DFT results

When PtSn4 (Ccce) is measured, the volume is 23.39 Å³/atom (diffraction).
Task: estimate the BEEF-vdW result for trigonal Pt-Sn compound PtSn4 (P3_121).
Answer: atomic volume 25.7 Å3/atom

Task: estimate the HSE06+D3(BJ) result for triclinic CH3N3O2S (P-1).
Answer: calculated direct gap E_g,dir 5.759 eV

Q: What does optB88-vdW give for InFeRh4Al2 (P4/mmm) (remark: not the ground state)?
A: The total magnetic moment per atom is 0.49 μ_B/atom.

Task: estimate the WC result for cubic Ir-Ni compound IrNi7 (Fm-3m).
Answer: D(E) averaged from about 0.2 eV below to about 0.2 eV above E_F 1.787 states/eV per atom, spin polarization near the Fermi level -47.11 % and largest atomic spin magnetic moment 0.800 μB

Q: What does r²SCAN give for rhombohedral ordered Mg0.4Zn0.6Se0.6Te0.4 (R3m) (at 1 GPa)?
A: The orientationally averaged effective hole mass (harmonic average) is 0.389 m0.

Q: What does GW (G0W0@r²SCAN) give for BaMgAsF (P4/nmm)?
A: The calculated direct gap E_g,dir is 2.637 eV.

Q: What does HSE give for InZr3Bi5 (P6/mmm)?
A: The calculated energy band gap is 0.00 eV.

Q: What does TPSS give for orthorhombic Ca2CdCuO4 (calcium cadmium copper oxide) (Cmmm) (remark: doubtful: it includes the strain energy of another functional's geometry)?
A: The E_f is -1.77 eV/atom.

Task: estimate the GGA-PBEsol result for orthorhombic ordered ZnSe0.25Te0.75 (Cmmm).
Answer: bulk modulus 68 GPa

Q: What does r²SCAN give for langasite-type La3Ga5SnO14 (-3% biaxial strain in the (0001) plane)?
A: The m_e* is 0.42 m0.

Task: estimate the r²SCAN result for orthorhombic Sc2Te3 (scandium telluride) (Fddd) (+1% biaxial strain in the (100) plane).
Answer: calculated direct gap E_g,dir 0.365 eV

Q: What does v2-sregTM give for tetragonal Cu-Au-Sn compound CuAuSn (I4/mmm) (+3% biaxial strain in the (001) plane)?
A: The D(E) averaged from about 0.2 eV below to about 0.2 eV above E_F is 0.339 states/eV per atom.

Q: What does GGA-PBEsol give for monoclinic K2N2Cl (C2/m)?
A: The atomic volume is 23.0 Å3/atom.

Q: What does r²SCAN-L give for trigonal VWSi2C4 (P3m1)?
A: The atomic volume is 11.2 Å3/atom.

Task: estimate the GGA-PBEsol result for tetragonal W-Pt compound WPt4 (I4/m).
Answer: calculated energy band gap 0.00 eV

Q: What does GGA-PBEsol give for tetragonal CsBe4As3 (cesium beryllium arsenide) (P4/mmm) (remark: without LO-TO splitting)?
A: The maximum zone-center phonon frequency (no LO-TO splitting) is 548 1/cm.

Task: estimate the r²SCAN+D3(BJ) result for monoclinic C4H12CuN2O6 (C2/c).
Answer: min. optical phonon freq. at Γ (imag. as negative) 48.22 1/cm

Task: estimate the r²SCAN result for monoclinic Ge6Se5Te (C2/m) (at 4 GPa).
Answer: calculated energy band gap 0.00 eV

Q: What does HSE give for orthorhombic Ta-Mo-Ir-Rh compound TaMoIrRh (Pmmm) (on the lattice of WMoIrRh)?
A: The calculated energy band gap is 0.00 eV.

Q: What does BEEF-vdW give for rhombohedral ordered Si0.5Ge0.5SbSe3 (R-3) (R-3 order with 100% unlike pairs)?
A: The E_f is -0.30 eV/atom.

Q: What does r²SCAN+D3(BJ)-ATM give for triclinic C2H2BClF3N (P-1) (at 1.5 GPa) (remark: doubtful)?
A: The m_e* is 6.47 m0.

Task: estimate the r²SCAN result for tetragonal ordered CsCd0.5Zn0.5F3 (I4/mmm).
Answer: atomic volume 16.4 Å3/atom

Q: What does r²SCAN give for orthorhombic Zr-In-Sn compound ZrInSn (Cmcm)?
A: The E_f is -0.42 eV/atom.

Q: What does SG4 give for trigonal Mg3Hg3Se5Te (P3m1)?
A: The min. optical phonon freq. at Γ (imag. as negative) is 14.58 1/cm.